Simulation summary

Crystal; Space group; System; Method; Remark; Result; experimental value
NbSiC₂; P3m1, #156; 38% unlike-species pairs, P3m1 ordering; PBE; -; energy of formation 0.05 eV per atom; -
CdGeSb₄P₂; P6̄m2, #187; at 3 GPa; PBEsol; doubtful; density of states within about 0.2 eV of the Fermi level 0.384 states/eV per atom; -
Mg₅Zn₂O₇; R3̄m, #166; -; MACE-MPA-0 (machine-learned potential); -; volume 9.8 Å³ per atom; -
HfMoN₂; P4/mmm, #123; -; PET-OMAD-S (machine-learned potential); -; bulk modulus 321 GPa; -
In4As3P; P-43m; -; r2SCAN; -; lowest optical phonon at the zone centre (negative if imaginary) 55.75 cm⁻¹; -
CSi7; P-4m2; -; PBE; doubtful; "elastic constant C13 65.33 GPa; elastic constant C33 179.5 GPa; elastic constant C44 82.20 GPa"; -
WVS4; P-6m2; -; PBE+D3(BJ); -; volume 16.9 Å³ per atom; -
HfTaC₂; P4/mmm, #123; -; LDA; -; lowest optical phonon at the zone centre (negative if imaginary) 166.9 cm⁻¹; -
LiIr₂Tl; P6₃/mmc, #194; -; SevenNet-l3i5 (machine-learned potential); -; lowest optical phonon at the zone centre (negative if imaginary) 24.58 cm⁻¹; -
Li₃CuO₃; P4₂/mnm, #136; under biaxial strain of +3% in the (001) plane; B3LYP; -; calculated smallest direct gap 3.169 eV; -
VSe; P6₃/mmc, #194; -; PBE; not the ground state; "Drude plasma energy (along c) 4.818 eV; resistivity times mean free path, ρλ (mean over directions) 17.29 10⁻¹⁶ Ω m²; resistivity times mean free path, ρλ (in the basal plane) 38.27 10⁻¹⁶ Ω m²; resistivity times mean free path, ρλ (along c) 8.247 10⁻¹⁶ Ω m²"; -
NiCu; C2/m, #12; +3.6% [001]/[010] shear strain; MACE-MPA-0 (machine-learned potential); -; "energy relative to the unstrained cell 3.611 meV/atom; shear stress 2.824 GPa"; -
InAl3PAs3; Pm; -1.6% uniaxial strain along [001]; PBE+D4; -; mean electron mass 0.28 electron masses; -
MgZrH₃; Cmcm, #63; -; SCAN; doubtful: it includes the strain energy of another functional's geometry; energy of formation -0.29 eV per atom; -
FeGe₂; Fmmm, #69; under biaxial strain of +1% in the (001) plane; CHGNet 0.3.0 (machine-learned potential); -; volume 14.5 Å³ per atom; -
ZrMoN2; P-3m1; -; LDA; -; density of states within about 0.2 eV of the Fermi level 0.352 states/eV per atom; -
Cd₂MnSeTe₂; Imm2, #44; under biaxial strain of -3% in the (001) plane; PBEsol; -; "lattice constant a 4.322 Å; lattice constant b 4.333 Å; lattice constant c 19.32 Å; density 5.636 g/cm³; mean distance to the nearest neighbour 2.655 Å; shortest distance from Mn to its first shell of neighbours 2.516 Å"; -
21R-SiC; R3m; -; LDA; -; volume 10.1 Å³ per atom; SiC (P3m1): volume = 10.33 Å³/atom (diffraction)
InGa₃As₂Sb₂; Amm2, #38; -; SCAN; doubtful: it includes the strain energy of another functional's geometry; energy of formation -0.22 eV per atom; -
WTi₄C₅; R3̄m, #166; +3.6% strain along the [0001] axis, no transverse cell relaxation; GFN1-xTB (tight binding); -; "energy relative to the unstrained cell 15.79 meV/atom; uniaxial stress, positive in tension 14.03 GPa"; -
MgCdZnO3; P3m1; +0.75% uniaxial strain along [1-100]; PBE; doubtful; hole mass (harmonic mean over directions) 1.114 m_e; -
CsGeI₂Br; P4/mmm, #123; -; r²SCAN+D3(BJ); -; calculated band gap 0.49 eV; -
LiGeNbO₅; Pnma, #62; -1.5% strain along the [100] axis, no transverse cell relaxation; PBE; -; calculated smallest direct gap 3.684 eV; -
InAlAsSb; P3m1, #156; constrained to the InAlPSb lattice; PBEsol; -; "mean distance to the nearest neighbour 2.518 Å; mean distance from the As site to its 4 nearest neighbours 2.560 Å"; -
B4 MgO; -; -; PBE; -; calculated smallest direct gap 3.409 eV; MgO (rock-salt, Fm-3m): band gap = 7.8 eV (approximate)
B2 RuGa; Pm-3m; -; LDA; -; volume 13.1 Å³ per atom; volume = 13.64 Å³/atom (diffraction)
CuZr; Cm, #8; -; EAM (force field); doubtful: it relaxed to a cell whose proportions differ from the given one's by over 8%; volume 18.2 Å³ per atom; -
Ca₂AsCl; P3m1, #156; +3% (0001) biaxial strain, out-of-plane dimension fixed; LDA; -; mean electronic relative permittivity 5.133; -
CoAs2; Pnnm; -; PBE; -; "lattice constant a 5.119 Å; lattice constant b 5.906 Å; lattice constant c 3.120 Å; density 7.349 g/cm³; mean distance to the nearest neighbour 2.355 Å; shortest distance from Co to its first shell of neighbours 2.355 Å"; density = 7.2 g/cm³ (orthorhombic)
Si₄GeCSn₂; Cm, #8; under biaxial strain of +1.5% in the (001) plane; PBEsol; -; volume 21.0 Å³ per atom; -
BiNbSe₄; P6̄m2, #187; -; WC; -; density of states within about 0.2 eV of the Fermi level 0.823 states/eV per atom; -
Pt₂GeSi; P2₁/m, #11; -; r²SCAN+rVV10; doubtful: it includes the strain energy of another functional's geometry; energy of formation -0.59 eV per atom; -